Simulation summary

Task: estimate the GGA-PBE result for zincite (zinc oxide) (+2% [0001] uniaxial strain, lateral dimensions fixed).
Answer: theoretical smallest direct gap 0.659 eV
Measurements on unstrained ZnO (P63mc) find a band gap of 3.37 eV (300 K).

Q: What does GLLB-SC give for zincblende aluminum arsenide (+0.75% (001) biaxial strain)?
A: The theoretical smallest direct gap is 2.986 eV.
In experiments on unstrained AlAs (F-43m), the smallest direct gap is 3.02 eV (at room temperature).

Q: What does PBEsol0 give for WMoS3Se (P3m1) (-1.6% biaxial strain in the (0001) plane)?
A: The theoretical smallest direct gap is 2.595 eV.

Task: estimate the r2SCAN+rVV10 result for potassium hexabromostannate (P2_1/c) (-1% (001) biaxial strain).
Answer: theoretical smallest direct gap 2.185 eV

Task: estimate the GGA-PBE result for KBiTi2O6 (P4/mmm) (under 5 GPa pressure).
Answer: theoretical smallest direct gap 2.363 eV
In experiments on K0.5Bi0.5TiO3 (alloy, P4mm) at ambient pressure, the optical gap is 3.01 eV (ceramic, direct, (αhν)^2 plot, UV-visible Tauc plot).

Task: estimate the DFT-LDA result for MgZn2S3 (P3m1).
Answer: theoretical smallest direct gap 2.124 eV

Task: estimate the SCAN result for cubic lead zirconate (Pm-3m) (Pmmm initial structure).
Answer: theoretical smallest direct gap 2.707 eV

Q: What does vdW-DF-cx give for Bi2S3 (R-3m) (+1.5% biaxial strain in the (0001) plane, other dimensions held)?
A: The theoretical smallest direct gap is 0.672 eV.
In the lab, Bi2S3 (Pnma) shows a smallest direct gap of 1.7 eV (electrodeposited film).